When Ru2PtCoAl2 (P4mm) is calculated with SevenNet-0 (machine-learned potential) (remark: without LO-TO splitting), the maximum zone-center phonon frequency (no LO-TO splitting) is 337 cm-1. When Ti2PdAg (Pmm2) is calculated with MACE-MPA-0 (machine-learned potential) (remark: without LO-TO splitting), the maximum zone-center phonon frequency (no LO-TO splitting) is 213 cm-1. When Pb2HgGa2O6 (R-3m) is calculated with MACE-MPA-0 (machine-learned potential) (remark: without LO-TO splitting), the maximum zone-center phonon frequency (no LO-TO splitting) is 676 cm-1. We ran PET-MAD-S 1.6+D3(BJ) (machine-learned potential) on GaB5N3Sb3 (C2) (remark: without LO-TO splitting) and found that its maximum zone-center phonon frequency (no LO-TO splitting) is 1335 cm-1. When GaSc3N4 (Pmmm) is calculated with GGA-PBEsol (remark: without LO-TO splitting), the maximum zone-center phonon frequency (no LO-TO splitting) is 647 cm-1. We ran MACE-MPA-0 (machine-learned potential) on Hf2ZrVO8 (C2/m) (remark: without LO-TO splitting) and found that its maximum zone-center phonon frequency (no LO-TO splitting) is 640 cm-1. When YScSi2O7 (C2) (+1.2% biaxial strain in the (001) plane) is calculated with r²SCAN (remark: without LO-TO splitting), the maximum zone-center phonon frequency (no LO-TO splitting) is 1050 cm-1. In experiments on unstrained InP (zinc blende, F-43m), the highest zone-centre phonon is 302 cm⁻¹ (confocal micro-Raman). We ran GGA-PBE on wurtzite InP (P63mc) (-1.6% uniaxial strain along [1-100]) (remark: without LO-TO splitting) and found that its maximum zone-center phonon frequency (no LO-TO splitting) is 317 cm-1. When NaCl-type YBi is calculated with PET-OMat-S (machine-learned potential) (remark: without LO-TO splitting), the maximum zone-center phonon frequency (no LO-TO splitting) is 132 cm-1. As measured, KBr (Fm-3m) has a highest zone-centre phonon of 115 cm⁻¹ (film, far-infrared transmission). When rock-salt KBr (Fm-3m) is calculated with GGA-PBEsol (remark: without LO-TO splitting), the maximum zone-center phonon frequency (no LO-TO splitting) is 113 cm-1. When VCr5Co4 (P4/mmm) is calculated with PET-OMat-S (machine-learned potential) (remark: without LO-TO splitting), the maximum zone-center phonon frequency (no LO-TO splitting) is 295 cm-1. When SrCd3Se4 (Pm-3m) is calculated with PET-OMat-S (machine-learned potential) (remark: without LO-TO splitting), the maximum zone-center phonon frequency (no LO-TO splitting) is 210 cm-1.